* ordered Hf0.5Zr0.5Si (Pmn2_1, no. 31): r²SCAN (remark: doubtful: it includes the strain energy of another functional's geometry) enthalpy of formation -0.92 eV per atom
* TiSnSe4, Bi replacing Se (Bi_Se) (next to 1 Sn and 2 Ti) in a sheet, 4.17% Bi doping: PBEsol (remark: doubtful) E_vac − EF 5.33 eV
* wurtzite MgTe, neutral Mg vacancy defect (Vac_Mg), biaxially strained by -0.75% in the (0001) plane, supercell of 36 atoms, magnesium-rich: PBE formation energy 3.94 eV
* CdInAlO4 (R3m, no. 160), neutral Cd vacancy defect (Vac_Cd), pure-element reservoirs, 28-atom supercell: LAK (remark: doubtful: it includes the strain energy of another functional's geometry) formation energy 5.36 eV
* AuAl, (001)-cut slab, slab thickness of about 12 Å: WC N(E) within ~0.2 eV of EF 0.331 states/eV per atom
* MoAlB MAB phase, (001) surface plane, 7.7 Å thick layer: LDA (remark: doubtful: the k-mesh, or the interpolation on it, may be too coarse) E_vac − EF 4.63 eV
* Y3In3Ga2N8 (Cm, no. 8): SevenNet-0+D3(BJ) (machine-learned potential) cell volume per atom 12.7 A^3/atom
* ordered Sn0.5Si0.5O2 (Pmn2_1, no. 31), (100) surface plane, 8.9 Å thick layer: PBEsol electron affinity χ 5.89 eV
* 2H-CuAlO2 (P6_3/mmc, no. 194): WC (remark: doubtful: it includes the strain energy of another functional's geometry) enthalpy of formation -2.12 eV per atom
* lautite (CuAsS) (Pnma, no. 62), neutral S vacancy defect (Vac_S), pure-element reservoirs, 24-atom supercell: optB88-vdW (remark: doubtful: it includes the strain energy of another functional's geometry) formation energy 2.23 eV
* KRbSn2O3 (R-3m), neutral O vacancy, 28-atom cell: PBEsol average outward breathing displacement of the defect's nearest neighbours -0.294 Å, greatest distance moved by any host atom 0.294 Å
* Mn3Ga (P6_3/mmc, no. 194): LDA N(E) within ~0.2 eV of EF 1.482 states/eV per atom, spin polarization near EF 37.29 %, maximum spin magnetic moment on a single atom 0.705 μ_B [measured: Mn3Ga (I4/mmm): ordered moment = 2 μB (powder, for Mn, neutron diffraction)]
* theta-Al2Cu (I4/mcm, no. 140), Zn replacing Al (Zn_Al), 1/16 substitution: LDA N(E) within ~0.4 eV of EF 0.360 states/eV per atom
* ordered K0.5Rb0.5Au (Fm-3m, no. 225), neutral Rb vacancy defect (Vac_Rb), 32-atom simulation cell: r²SCAN theoretical largest energy gap near the Fermi level 0.245 eV, theoretical HOMO-LUMO energy gap ΔEHL 0.000 eV
* K2HCl (R-3m, no. 166), (11-20) surface plane, 6.4 Å thick layer: PBE theoretical lowest direct band-gap energy E_dir 2.857 eV
* AlB3P4 (P-43m, no. 215): PBE double refraction (ne − no) 0.000
* VWGe2Si2 (P4/mmm, no. 123), (110) surface plane, 4.6 Å thick layer: r²SCAN surface formation energy 1.78 J/m2
* lonsdaleite Si, (10-10) surface plane, 10.0 Å thick hydrogen-passivated film: PBEsol surface energy referenced to the bulk and molecular H2 0.189 J/m2
* BiTeCl (P6_3mc, no. 186), neutral Li in an interstitial position (Li_i), -1% biaxial strain in the (0001) plane of the ordered structure, 24-atom supercell, referenced to the pure elements: PET-OMat-S (machine-learned potential) (remark: doubtful: it includes the strain energy of another functional's geometry) formation energy -1.30 eV
* SrCaPBr (P4/mmm), (110) surface, 6.1 Å film: PBEsol surface formation energy 0.33 J/m2
* HfTi2 (C2/m, no. 12), (110) surface plane, 5.7 Å thick layer: LDA N(E) within ~0.2 eV of EF 1.231 states/eV per atom
* Ca2TiSnO6 (I4/m, no. 87): SevenNet-l3i5+D3(BJ) (machine-learned potential) (remark: doubtful: the cell and its end members may not have kept one structure) E_mix (ref. CaTiO3 and CaSnO3, both I4/mcm) 3.070 meV atom⁻¹
* orthorhombic tridymite (SiO2) (C222_1, no. 20): HSEsol theoretical lowest direct band-gap energy E_dir 7.256 eV [measured: SiO2 (P42/mnm): optical gap = 8.75 eV (single crystal, 290 K, optical absorption threshold)]
* CdBe4Au3 (R3, no. 146): r²SCAN N(E) within ~0.4 eV of EF 0.194 states/eV per atom